First-principles data

Within SevenNet-l3i5 (machine-learned potential), ThOs2B2 (Fddd) (+1.5% biaxial strain in the (010) plane) is found to have an energy relative to the unstrained cell of 6.418 meV/atom and a mean in-plane stress, positive in tension of 4.387 GPa.
Within DFT (LDA), Mg3O8Zn5 (Imm2, #44) is found to have a hole mass (harmonic mean over directions) of 0.943 m_e.
Within DFT-PBEsol, zinc germanium nitride (ZnGeN2) (R3m, #160) is found to have a bulk modulus of 163 GPa.
Within DFT-PBE, monoclinic zirconia (P21/c, #14) (under biaxial strain of +0.75% in the (001) plane) is found to have an energy relative to the unstrained cell of 1.391 meV/atom and a mean in-plane stress, positive in tension of 2.684 GPa.
Al2BrP (R-3m, #166) (at 1.5 gigapascals) was studied in DFT (LDA), where its volume equals 19 Å³ per atom.
Within DFT-PBE, C3GePb4 (P-43m, #215) is found to have a density of states within about 0.2 eV of the Fermi level of 0.194 states/eV per atom.
Within DFT-PBEsol, O6Si2Ti (C2, #5) (ε = +1.6% along [010], all other strain components zero) is found to have a hole mass (harmonic mean over directions) of 2.696 m_e.
CoNi2Sn6 (P-3m1, #164) was studied in SevenNet-0 (machine-learned potential), where its elastic constant C44 equals 24.05 GPa.
Within HSE06@PBE, boron nitride (BN) (Fmm2, #42) (under biaxial strain of +2.4% in the (010) plane) is found to have a calculated band gap of 4.5 eV. Experimentally, unstrained BN (phase not stated) has a band gap of 6.4 eV (300 K, indirect).
Sr2HfSnO6 (Fm-3m) was studied in PET-OMat-S (machine-learned potential), where its volume equals 14 Å³ per atom.
Within PET-OMat-S+D3(BJ) (machine-learned potential), C2SiTi (P63mc, #186) is found to have a lowest optical phonon at the zone centre (negative if imaginary) of 83.04 cm⁻¹.
CoGe2Mn2Rh (P-6m2, #187) was studied in DFT-PBEsol, where its energy of formation equals -0.2 eV per atom.
Within DFT-PBE, NbO6Sr2Ti (I4/m, #87) is found to have a volume of 13 Å³ per atom.
Within DFT-PBE, InGaAlN3 (Cm) (+1.2% uniaxial strain along [100]) is found to have a lattice constant a of 12.38 Å, a lattice constant b of 3.280 Å, a lattice constant c of 7.776 Å, a density of 5.517 g/cm³, a mean distance to the nearest neighbour of 1.967 Å and a shortest distance from Al to its first shell of neighbours of 1.902 Å.
CoGeNi3Si3 (Pm, #6) (under biaxial strain of +2% in the (010) plane) was studied in DFT (LDA), where its density of states within about 0.2 eV of the Fermi level equals 0.288 states/eV per atom, its energy relative to the unstrained cell equals 3.094 meV/atom and its mean in-plane stress, positive in tension equals 1.993 GPa.
La2WS6 (R-3) was studied in DFT-PBE, where its volume equals 22 Å³ per atom.
Within GFN1-xTB (tight binding), Al2AsP (R3m, #160) (under biaxial strain of +3.6% in the (0001) plane) is found to have an energy relative to the unstrained cell of 23.00 meV/atom and a mean in-plane stress, positive in tension of 4.489 GPa.
CdHgTe2 (P-4m2, #115) was studied in PET-OMat-S (machine-learned potential), where its shear modulus (Hill average) equals 13.28 GPa, its Young's modulus (Hill average) equals 35.12 GPa, its elastic constant C11 equals 55.20 GPa, its elastic constant C12 equals 16.07 GPa, its elastic constant C13 equals 27.72 GPa and its elastic constant C33 equals 42.70 GPa.
Within PET-OMAD-S (machine-learned potential), As2In3Sb (I-4m2, #119) is found to have a volume of 30 Å³ per atom.
Within DFT-PBE, ZrTaNbN3 (C2/c) (+1% uniaxial strain along [001]) is found to have a lattice constant a of 5.531 Å, a lattice constant b of 9.362 Å, a lattice constant c of 5.509 Å, a density of 9.974 g/cm³, a mean distance to the nearest neighbour of 2.197 Å and a shortest distance from Nb to its first shell of neighbours of 2.226 Å.
lanthanum scandate (LaScO3) (P3m1, #156) was studied in rSCAN, where its calculated smallest direct gap equals 4.229 eV. In the lab, LaScO3 (Pnma) shows a band gap of 6.0 eV (onset of optical conductivity).
Within PET-MAD-S 1.6 (machine-learned potential), CdHg3Te4 (P-43m, #215) is found to have a shear modulus (Hill average) of 8.21 GPa, a Young's modulus (Hill average) of 22.97 GPa, an elastic constant C11 of 42.88 GPa, an elastic constant C12 of 35.56 GPa, an elastic constant C44 of 13.97 GPa and a Poisson's ratio (Hill average) of 0.399.
GeO6Si2 (C2, #5) (under biaxial strain of +1% in the (001) plane) was studied in PET-MAD-S 1.6 (machine-learned potential), where its volume equals 13 Å³ per atom.
Within DFT-r2SCAN, Al2BiLaO6 (I-42m, #121) (+1.5% [100] uniaxial strain) is found to have a volume of 11 Å³ per atom.
Ge4SiSn3 (P3m1, #156) (under biaxial strain of +0.5% in the (0001) plane) was studied in PET-MAD-S 1.6 (machine-learned potential), where its volume equals 27 Å³ per atom.
KLaHf2O6 (Amm2) was studied in DFT-PBEsol, where its energy of formation equals -3.4 eV per atom.
Within PET-OMat-S (machine-learned potential), CN2Nb2Ti (I4mm, #107) (ε = +1.6% along [001], all other strain components zero) is found to have an energy relative to the unstrained cell of 4.169 meV/atom and a uniaxial stress, positive in tension of 7.533 GPa.
Within DFT-r2SCAN, NbWCr2N2 (P4/nmm) is found to have a volume of 11 Å³ per atom.
Within MACE-MPA-0 (machine-learned potential), cubic LaCoO3 (Pm-3m) (at 10 GPa) is found to have a volume of 11 Å³ per atom. Experimentally, LaCoO3 (Pm-3m) at ambient pressure has a volume of 11.15 Å³/atom (diffraction).
Within DFT-PBE, a sheet of BiInSTe2 is found to have a mean distance to the nearest neighbour of 2.900 Å, a height between the outermost atoms of 6.956 Å, a lattice constant a of 4.260 Å and a mean distance from the In site to its 6 nearest neighbours of 3.025 Å.
Fe3C (Cmcm) (at 6 GPa) was studied in r2SCAN+rVV10, where its net moment equals 1.6 μB per atom. When Fe3C (cementite, Pnma) at ambient pressure is measured, the saturation moment per atom is 1.2 μB (291 K, average per Fe atom at 18 C).
Ga3Zr (I4/mmm, #139) was studied in DFT-PBEsol, where its energy of formation equals -0.5 eV per atom.